[PBE] delafossite PdCoO2 (space group R-3m): cell parameter a = 2.861 Å, cell length c = 17.83 Å, crystallographic density Dx = 7.776 g cm⁻³, mean nearest-neighbour distance = 1.936 Å, shortest O–X distance (X in the first shell) = 1.912 Å, longest O bond length in the first coordination shell = 2.010 Å [lab value: a = 2.83, c = 17.743 Å (delafossite)]
[PBE] BiFe2AlO6 (space group R3): cell parameter a = 5.259 Å, cell length c = 14.14 Å, crystallographic density Dx = 6.527 g cm⁻³, mean nearest-neighbour distance = 1.983 Å, shortest Al–X distance (X in the first shell) = 1.956 Å, longest Al bond length in the first coordination shell = 1.967 Å
[r2SCAN] O8 Si3 Ti1 (space group P-4m2, No. 115), P-4m2 ordered phase: cell parameter a = 5.377 Å, cell length c = 7.714 Å, crystallographic density Dx = 1.937 g cm⁻³, mean nearest-neighbour distance = 1.625 Å
[PBE] n = 2 Ruddlesden–Popper Sr3Ti2O7: cell parameter a = 3.938 Å, cell length c = 20.50 Å, crystallographic density Dx = 4.916 g cm⁻³, mean nearest-neighbour distance = 2.128 Å, shortest Sr–X distance (X in the first shell) = 2.502 Å, longest Sr bond length in the first coordination shell = 2.791 Å [lab value: a = 3.898, c = 20.341 Å (powder, 300 K, X-ray diffraction)]
[PBE] As1 Co1 La1 (space group P63/mmc, No. 194): cell parameter a = 4.116 Å, cell length c = 16.86 Å
[r2SCAN] Ca3 Cl2 Cu2 O4 (space group I4/mmm, No. 139), uniaxially strained by -1.2% along [001]: cell parameter a = 3.841 Å, cell length c = 21.28 Å, crystallographic density Dx = 4.043 g cm⁻³, mean nearest-neighbour distance = 2.230 Å, shortest Ca–X distance (X in the first shell) = 2.465 Å, longest Ca bond length in the first coordination shell = 2.490 Å [lab value: unstrained Ca3 Cl2 Cu2 O4 (I4/mmm): a = 3.861, c = 21.349 Å (powder X-ray diffraction)]
[r2SCAN] MgZn2O3 (space group P63mc), at 3 GPa: cell parameter a = 3.236 Å, cell length c = 15.37 Å, crystallographic density Dx = 4.840 g cm⁻³, mean nearest-neighbour distance = 1.959 Å, shortest Zn–X distance (X in the first shell) = 1.962 Å, longest Zn bond length in the first coordination shell = 1.976 Å
[PBE+D3(BJ)] Hf1 Nb1 S8 Sn2 (space group Cm, No. 8): cell parameter a = 23.60 Å, b lattice parameter = 3.572 Å, cell length c = 6.410 Å, crystallographic density Dx = 4.877 g cm⁻³, mean nearest-neighbour distance = 2.510 Å, lattice parameter β (conventional cell) = 105.4 deg
[PBEsol] InGaN2 (space group P-4m2), +1.5% uniaxial strain along [001]: cell parameter a = 3.318 Å, cell length c = 4.855 Å, crystallographic density Dx = 6.604 g cm⁻³, mean nearest-neighbour distance = 2.016 Å, shortest Ga–X distance (X in the first shell) = 1.974 Å, longest Ga bond length in the first coordination shell = 1.974 Å
[PBEsol] As1 Ga1 Pd5 (space group P4/mmm, No. 123), uniaxially strained by -0.5% along [110]: cell parameter a = 3.924 Å, cell length c = 6.853 Å, crystallographic density Dx = 10.65 g cm⁻³, mean nearest-neighbour distance = 2.554 Å, shortest Ga–X distance (X in the first shell) = 2.739 Å, longest Ga bond length in the first coordination shell = 2.783 Å [lab value: unstrained As1 Ga1 Pd5 (tetragonal, P4/mmm): a = 3.949, c = 6.876 Å]
[PBEsol] H8 In1 N4 Rb1 (space group P4/n, No. 85): cell parameter a = 7.591 Å, cell length c = 5.422 Å, crystallographic density Dx = 2.811 g cm⁻³, mean nearest-neighbour distance = 1.245 Å, shortest H–X distance (X in the first shell) = 1.028 Å, longest H bond length in the first coordination shell = 1.031 Å
[LDA] Ba2 O6 Sb1 Ta1 (space group Fm-3m, No. 225), 5 GPa: cell parameter a = 8.319 Å, crystallographic density Dx = 7.768 g cm⁻³, mean nearest-neighbour distance = 2.177 Å, shortest Ta–X distance (X in the first shell) = 1.954 Å, longest Ta bond length in the first coordination shell = 1.954 Å, relative change in volume ΔV/V0 = -2.998 %
[PBE+U] Gd2ZnTiO6 (space group P21/c): cell parameter a = 5.405 Å, b lattice parameter = 5.726 Å, cell length c = 9.429 Å, lattice parameter β (conventional cell) = 124.5 deg
[rev-vdW-DF2] 3R-MoSe2 (space group R3m, No. 160): cell parameter a = 3.306 Å, cell length c = 19.55 Å, crystallographic density Dx = 6.839 g cm⁻³, mean nearest-neighbour distance = 2.537 Å [lab value: a = 3.296 Å (3R); MoSe2 (hexagonal, P63/mmc): density = 6.9 g/cm³ (298 K)]
[PBE+U] Cr7 O12 Pb1 (space group R-3, No. 148): cell parameter a = 10.45 Å, cell length c = 6.679 Å
[PBE] B6 C4 Mn14 Sr5 (space group Fmmm, No. 69): cell parameter a = 5.349 Å, b lattice parameter = 9.495 Å, cell length c = 28.34 Å